Within HSE06@PBE, orthorhombic tridymite (SiO2) (C2221) is found to have a calculated band gap of 7.41 eV. When SiO2 (amorphous, fused silica) is measured, the band gap is 9.0 eV (298 K). A two-dimensional crystal of Ge₃Si₃P₄As₂ (under an in-plane biaxial strain of +2%) was studied in DFT (PBE), where its calculated band gap equals 1.63 eV. Within DFT (PBEsol), SnSiC₂ (P3m1) (P3m1 configuration, 12% heteroatomic pairs) is found to have a calculated band gap of 0.69 eV. LaBiAl₂O₆ (P4/mmm) was studied in HSE06@PBE, where its calculated band gap equals 4.34 eV. Within AM05, BaFe₂S₃ (Cmcm) ([100], [001] shear strain component = +4.5%) is found to have a calculated band gap of 0.00 eV. When unstrained BaFe2S3 (Cmcm) is measured, the band gap is 0.16 eV (Arrhenius fit of resistivity). V₂Pt₃SSe₉ (P3m1) ([0001], [11̄00] shear strain component = +2.25%) was studied in DFT-LDA, where its calculated band gap equals 0.00 eV. YLaAl₂O₆ (P2₁/c) was studied in DFT (PBEsol), where its calculated band gap equals 3.26 eV. strontium chloride (Pnnm) was studied in HSEsol, where its calculated band gap equals 6.61 eV. When SrCl2 (Fm-3m) is measured, the band gap is 7.5 eV (Cl K and L2). Fe₃Co₄Pt (Cmmm) (-2.4% [001] uniaxial strain) was studied in AM05, where its calculated band gap equals 0.00 eV. Within DFT (PBEsol), Ag2Mg2CS (P4mm) (on the lattice of Na2Mg2CS) is found to have a calculated band gap of 0.41 eV. rhodplumsite (Rh₃Pb₂S₂) (at the lattice parameters of Rh₃Pb₂Se₂) was studied in r2SCAN meta-GGA, where its calculated band gap equals 0.00 eV. Within WC, PbZnO₂ (P4/nmm) is found to have a calculated band gap of 1.20 eV. Within PBE+D3(BJ), 3R-molybdenum disulfide (-3% biaxial strain parallel to (0001), zero out-of-plane strain) is found to have a calculated band gap of 0.77 eV. Ti₃ZrO₈ (P4̄m2) (at the lattice parameters of Hf₃ZrO₈) was studied in DFT (PBE), where its calculated band gap equals 1.90 eV. In₂ScAlN₄ (P3m1) (at the lattice parameters of In₂GaAlN₄) was studied in HSEsol, where its calculated band gap equals 1.91 eV. Within DFT (PBEsol), CsAg₃O₂ (P3̄m1) ((0001) plane strained biaxially by +1.6%) is found to have a calculated band gap of 1.42 eV. NbSn2 (Fddd) (+2.4% uniaxial strain along [001]) was studied in DFT (PBEsol), where its calculated band gap equals 0.00 eV. In the lab, unstrained NbSn2 (Fddd) shows a band gap of 0 eV (a metal, no gap). Mg₃Cd₂Zn₃O₈ (P3m1) (-3% [11̄00] uniaxial strain) was studied in PBE+D3, where its calculated band gap equals 0.65 eV. Within GW (G0W0 from PBE), CdMgSSe (P3m1) ((0001) plane strained biaxially by +1.5%) is found to have a calculated band gap of 2.63 eV. Within r2SCAN meta-GGA, RhCuAl₄ (Cmmm) (10 GPa) is found to have a calculated band gap of 0.00 eV. Within HSEsol, CuAu-ordered GaAlAs₂ (P4̄m2) is found to have a calculated band gap of 1.62 eV. InGaAlN₃ (Imm2) was studied in HSE06@PBE, where its calculated band gap equals 2.33 eV. Within MS2, In3GaSe2S2 (R3m) is found to have a calculated band gap of 0.84 eV. Within HSEsol, YbIn₂Sb₂ (P3̄m1) (remark: 4f levels left out) is found to have a calculated band gap of 0.00 eV. Within r²SCAN+rVV10, Li₄CaCdGe₂ (R3̄m) is found to have a calculated band gap of 0.00 eV. CdZn₃O₄ (P3m1) was studied in HSE06@PBE, where its calculated band gap equals 1.73 eV. In experiments on CdZn3O4 (alloy, P63mc), the band gap is 2.46 eV (film, near-band-edge luminescence). Hg₂SeTe (R3m) (at the lattice parameters of Cd₂SeTe) was studied in HSE06 hybrid DFT, where its calculated band gap equals 0.00 eV. Within DFT (PBE), Ba₂TiNbO₆ (P4/mmm) ((001) plane strained biaxially by -2%) is found to have a calculated band gap of 0.00 eV. ZrSi₂N₄ (Pm) (-3.6% [010] uniaxial strain) was studied in AM05, where its calculated band gap equals 1.73 eV. NbMoS₃ (P2₁/m) ([001], [010] shear strain component = +2.25%) was studied in rSCAN, where its calculated band gap equals 0.00 eV. Within DFT (PBEsol), BiIn3O6 (R3) is found to have a calculated band gap of 1.74 eV. Within HSE06 hybrid DFT, GaAlNP (P3m1) ((0001) plane strained biaxially by -2%) is found to have a calculated band gap of 0.00 eV.